Computed values

hybrid DFT (HSE06) run on Ca₂BN₂Cl [R-3m] finished: calculated electronic band gap = 4.22 eV [experiment: Ca2BN2Cl (Pnma): band gap = 3.99 eV (powder, diffuse reflectance)]
GW (G₀W₀@r2SCAN) run on Cs₂AgTaS₄ [C2], start: r²SCAN finished: calculated electronic band gap = 4.15 eV
hybrid DFT (HSE06) run on Mg2InSbTe2 [P3m1] finished: calculated electronic band gap = 1.36 eV
hybrid DFT (HSE06) run on KN3 [P2/m] finished: calculated electronic band gap = 4.92 eV
r2SCAN+U+rVV10 run on MnWBr₅ [C222₁] finished: calculated electronic band gap = 3.28 eV
hybrid DFT (HSE06) run on magnesium disulfate [C2] finished: calculated electronic band gap = 7.61 eV
hybrid DFT (HSE06) run on TlAg₃S₂ [R-3m] finished: calculated electronic band gap = 1.35 eV
DFT (PBE) run on Nd₃Ni₂CuGa₃ [P-62m] (remark: 4f levels left out) finished: calculated electronic band gap = 0.00 eV
DFT (r2SCAN) run on K2LaNbO5 [P4/nmm] finished: calculated electronic band gap = 4.02 eV
hybrid DFT (HSE06) run on strontium lutetium oxide [Cmcm] finished: calculated electronic band gap = 4.70 eV
hybrid DFT (HSE06) run on Li₄SrN₂ [R-3m] finished: calculated electronic band gap = 2.35 eV
hybrid DFT (HSE06) run on K₄HgAs₂ [R-3m] finished: calculated electronic band gap = 1.31 eV
DFT (PBE) run on TiNb2Sn [Ama2] finished: calculated electronic band gap = 0.00 eV
DD-r2SCANH with spin-orbit coupling run on K₂Mo₄O₁₃ [P-1] finished: calculated electronic band gap = 5.99 eV
r2SCAN+rVV10 run on TlC4Br [Immm] finished: calculated electronic band gap = 0.00 eV
hybrid DFT (HSE06) run on calcium heptafluorotantalate [P2₁/m] finished: calculated electronic band gap = 6.28 eV
hybrid DFT (HSE06) run on Cs₂Pd [P6₃/mmc] finished: calculated electronic band gap = 1.43 eV
hybrid DFT (HSE06) run on sodium aurate [Pmmm] finished: calculated electronic band gap = 2.49 eV
hybrid DFT (HSE06) run on Ca2SnO4 [Pbam] finished: calculated electronic band gap = 4.50 eV [experiment: band gap = 5.05 eV]
GW (G₀W₀@r2SCAN) run on Ba₄Sb₂O [I4mm], start: r²SCAN finished: calculated electronic band gap = 1.53 eV
hybrid DFT (HSE06) run on chalcopyrite InAlAs2 [I-42d] finished: calculated electronic band gap = 1.64 eV
DFT (r2SCAN) run on Sr3Ca2Al6 [P-6m2] finished: calculated electronic band gap = 0.00 eV
HSEsol run on BaPb₂F₆ [P-62c] finished: calculated electronic band gap = 5.54 eV
hybrid DFT (HSE06) run on Cu₂MgGeSe₄ [Pmn2₁] finished: calculated electronic band gap = 1.33 eV
hybrid DFT (HSE06) run on Cu2TcCl6 [R-3] finished: calculated electronic band gap = 1.87 eV
DFT (r2SCAN) run on CeRe₂SiC [Cmcm] finished: calculated electronic band gap = 0.00 eV
DFT (PBE) run on La₂IrIn [Fm-3m] finished: calculated electronic band gap = 0.00 eV
hybrid DFT (HSE06) run on Ba2ZrTiS6 [P63mc] finished: calculated electronic band gap = 0.68 eV
hybrid DFT (HSE06) run on RbSrSb [P4/nmm] finished: calculated electronic band gap = 1.77 eV
hybrid DFT (HSE06) run on orthorhombic NaTaO3 [Pnma] finished: calculated electronic band gap = 4.21 eV [experiment: band gap = 4.0 eV (perovskite, powder, diffuse reflectance)]
DFT (r2SCAN) run on Cs₃CuCoO₄ [Immm] finished: calculated electronic band gap = 1.23 eV
hybrid DFT (HSE06) run on Bi₂HgF₈ [C2/m] finished: calculated electronic band gap = 4.74 eV